Computed values

| Crystal | Symmetry | System | Theory | Remark | Result | lab value |
|---|---|---|---|---|---|---|
| Nb2SbAu9 | P-3m1, No. 164 | - | DFT (PBEsol) | - | arithmetic mean of the Voigt and Reuss shear moduli 7.88 GPa; isotropic Young's modulus in the Voigt–Reuss–Hill (VRH) scheme 23.25 GPa; elastic stiffness constant C11 171.4 GPa; elastic stiffness constant C12 145.5 GPa; elastic stiffness constant C13 148.1 GPa; elastic stiffness constant C33 183.0 GPa | - |
| PdSnTe | F-43m, No. 216 | - | DFT (PBEsol) | doubtful | electron-phonon coupling strength λ 0.158; conduction-electron mean free path at 300 K 13.76 nm | - |
| Cu4Cd2SiGeS8 | Pm, No. 6 | - | DFT (PBEsol) | - | atomic volume 19 Å3/atom | - |
| ZrNbW4 | F-43m, No. 216 | - | DFT (r2SCAN) | - | electron-phonon coupling strength λ 0.295; conduction-electron mean free path at 300 K 10.52 nm | - |
| Sc3InN4 | P4/mmm, No. 123 | +1.5% uniaxial deformation along [001] | hybrid DFT (HSE06) | - | calculated minimum vertical band gap 1.401 eV | - |
| MoNiAl2 | P4/mmm, No. 123 | - | DFT (PBEsol) | doubtful: differences from other cells or methods may come from unequal k-meshes, smearings or other settings | elastic stiffness constant C44 115.2 GPa | - |
| cobalt monoboride | I41/amd, No. 141 | - | MACE-MPA-0 (machine-learned potential) | - | atomic volume 8 Å3/atom | CoB (Pnma): volume 7.86 Å³/atom (diffraction) |
| CoNiAgIr | Pmm2, No. 25 | - | DFT (PBEsol) | - | min. optical phonon freq. at Γ (imag. as negative) 104.2 cm⁻¹ | - |
| ZrPdCu4 | F-43m, No. 216 | - | r²SCAN+rVV10 | - | density of states within about 0.2 eV of the Fermi energy 0.398 states/eV per atom | - |
| silica | Cc, No. 9 | +1.6% (010) biaxial strain, out-of-plane dimension fixed | HISS | - | calculated bandgap 8.4 eV | unstrained SiO2 (phase not stated): band gap 9.0 eV (300 K) |
| SrBiO3 | R-3, No. 148 | - | hybrid DFT (HSE06) | - | ΔHf -1.8 eV/atom | - |
| Al2CO | R-3m | at 3 GPa | DFT (PBEsol) | - | min. optical phonon freq. at Γ (imag. as negative) 147.3 cm⁻¹; mean κ_lat (T = 300 K) 18.09 W/(m·K); 300 K lattice thermal conductivity (LTC) transverse to the c axis 18.98 W/(m·K); isotopically pure lattice thermal conductivity κ_pure at 300 K, averaged over x, y and z 18.11 W/(m·K) | - |